Calculated properties

r²SCAN+U gives MgCo2Al6O12 (I41/amd) a maximum magnetic moment on an individual atom of 2.49 Bohr magnetons, a μ_0M_s of 0.00 T and a magnetic energy difference ΔE = E_other − EFM (lowest-energy other order) of -7 meV per magnetic atom.
r²SCAN+U gives K2VO(P2O7) (P212121) a volumetric strain ΔV/V0 due to filling with Li of 5.1 %, a V_avg for Li intercalation of 1.60 V, a ΔE vs. competing phases (Li-filled host) of 103 meV atom⁻¹ and a mean lithium binding energy at interstitial sites of 1.60 eV.
r²SCAN+rVV10 gives Pd(SeO3)2 (P-3) a magnetization M of 0.0 μB/atom.
DFT (r2SCAN) predicts that Ti4GeC2O (R-3m) has an average volume per atom of 12 A^3/atom.
DFT (r2SCAN) predicts that NaCaReO5 (P4/nmm) has a magnetization M of 0.0 μB/atom.
DFT (r2SCAN) predicts that ThPd2Ge2 (I4/mmm) has a calculated band gap of 0.0 eV.
DFT (r2SCAN) gives Y2Be2SiO7 (P21) a ΔEf of -3.4 eV atom⁻¹.
DFT (r2SCAN) gives the (110) surface of Pb8Ti15TcO39N (Cm) a surface energy of 0.8 J/m^2.
DD-r²SCANH with spin-orbit coupling gives PdGa5Al3O14 (R3) a smallest vertical gap relative to the band gap Eg, both from DD-r2SCANH of 0.09 eV.
HSE06+D3 predicts that CsZnAlTe3 (P2221) has a ΔEf of -0.8 eV atom⁻¹.
DFT (r2SCAN) gives CuPt-type PtAg a ΔEf of -0.1 eV atom⁻¹.
DFT (r2SCAN) gives LiZr3Pt2N (Fd-3m) a magnetization M of 0.0 μB/atom.
DFT (r2SCAN) predicts that the (110) face of Li4SrO (P4/nmm) has a r2SCAN energy change on adsorption of NH3 without dissociation of -0.63 eV.
a fit to the RPA's screening (on r²SCAN's bands) predicts that K2ScSbSe4 (R-3m) has an inverse screening length of 1.18 Å⁻¹.
DFT (r2SCAN) gives Ba8Ru7O24 (P3m1) a rigidity modulus of 61 GPa and an elastic modulus of 157 GPa.
DFT (r2SCAN) predicts that Sr2La2Cu3O10 (I4/mmm) has a mass density of 6.55 g/cc, a decomposition energy ΔEd (compound minus competing phases) of 17 meV atom⁻¹, a cohesive energy of 5.20 eV atom⁻¹ and a DOS at the Fermi level of 0.17 per eV per atom.
optB86b-vdW predicts that BiO(NO3) (P21/c) has a mass density of 5.81 g/cc and a decomposition energy ΔEd (compound minus competing phases) of 17 meV atom⁻¹. Experimentally, BiO(NO3) (phase not stated) has a density of 4.93 g/cm³ (298 K).
r²SCAN+rVV10 predicts that Ag3VS4 (Pmc21) has a ΔEf of -0.5 eV atom⁻¹.
hybrid DFT (HSE06) gives Na23AuSi12O36 (P1) an average volume per atom of 13 A^3/atom.
hybrid DFT (HSE06) gives Li12HgCd5S12 (Cmm2) a calculated band gap of 2.8 eV.
DFT (r2SCAN) gives Sc3Fe5Co (P-3m1) a ΔEf of -0.2 eV atom⁻¹.
hybrid DFT (HSE06) gives YB3C3 (Pm-3n) a ΔEf of -0.1 eV atom⁻¹.
DFT (r2SCAN) gives erlichmanite (osmium disulfide) an average volume per atom of 15 A^3/atom. Measurements on it find a volume of 14.79 Å³/atom (diffraction).
DFT (r2SCAN) predicts that ThIr2As (Cmcm) has a magnetization M of 0.0 μB/atom.
DFT (r2SCAN) predicts that ordered In0.5GaAl0.5O3 (P21/m) has a mass density of 5.64 g/cc, a decomposition energy ΔEd (compound minus competing phases) of 29 meV atom⁻¹ and a cohesive energy of 5.18 eV atom⁻¹.
DFT (r2SCAN) predicts that LaTiN2 (P4/nmm) has a magnetization M of 0.0 μB/atom.
DFT (r2SCAN) predicts that AcOsGe3 (Pm-3n) has a mass density of 10.34 g/cc, a decomposition energy ΔEd (compound minus competing phases) of 133 meV atom⁻¹, a cohesive energy of 5.04 eV atom⁻¹ and a DOS at the Fermi level of 0.44 per eV per atom.
GW (G0W0 from HSE06) predicts that K6NiPtH2S4O12Cl4 (Cm) (start: HSE06) has a calculated band gap of 5.1 eV.
DFT (r2SCAN) gives KLi2P (Pmmn) a ΔEf of -0.7 eV atom⁻¹.
r²SCAN+U gives MnHfO3 (R3c) a minimum optical phonon frequency at q = 0 of 125 cm^-1.
DFT (r2SCAN) predicts that YCo4B4 (P42/n) has a ΔEf of -0.4 eV atom⁻¹.
DFT (r2SCAN) gives the (311) face of CdIr2Se4 (Fd-3m) a surface energy of 0.9 J/m^2.